First-principles data

compound & space group & system & method & remark & volume per atom [Å3/atom] & experiment \\
\hline
Ag$_2$MgGeSeTe$_3$ & Cm & - & r²SCAN & - & 30.4 & - \\
ZrMoN & P4/nmm & under uniaxial strain of -0.5% in the [110] direction & r²SCAN & - & 13.4 & - \\
ordered Zn$_{0.75}$Cd$_{0.25}$S & P6$_3$mc & - & Stillinger-Weber (force field) & - & 21.0 & - \\
Ba$_2$BO$_3$Br & P-3m1 & - & r²SCAN & - & 21.0 & - \\
ordered SnS$_{0.2}$Se$_{0.8}$ & I4/mmm & - & SevenNet-l3i5 (machine-learned potential) & - & 27.2 & - \\
Ag$_2$CdSe$_4$ & I4$_1$/a & at 2 gigapascals & GGA-PBEsol & doubtful: the cell's symmetry or starting geometry may have kept it from a lower structure & 21.4 & - \\
CsSiS$_3$ & P-1 & - & r²SCAN & - & 28.4 & - \\
Ta$_4$W & R-3m & - & HSE06 & - & 17.6 & - \\
ZrSi$_2$ (zirconium disilicide) & P6$_4$22 & - & WC & - & 16.4 & ZrSi2 (Cmcm): volume = 16.71 Å³/atom (diffraction) \\
Ni$_5$Sn & Cmmm & - & PET-OMat-S (machine-learned potential) & - & 12.2 & - \\
YAuAgGa & Imm2 & - & HSE06 & - & 19.7 & - \\
L12 Ni3Sn & Pm-3m & - & vdW-DF-cx & - & 12.5 & volume = 13.03 Å³/atom (diffraction) \\
W2Ta & Cmcm & - & MACE-MPA-0 (machine-learned potential) & - & 16.7 & - \\
Ba$_2$SiS$_4$ (barium thiosilicate) & P2$_1$/m & - & SevenNet-l3i5 (machine-learned potential) & - & 28.4 & - \\
HgTa$_2$O$_6$ & Imm2 & - & LDA & - & 12.7 & - \\
W$_2$SnS$_3$Se$_3$ & Cm & - & r2SCAN+D3(BJ) & - & 21.0 & - \\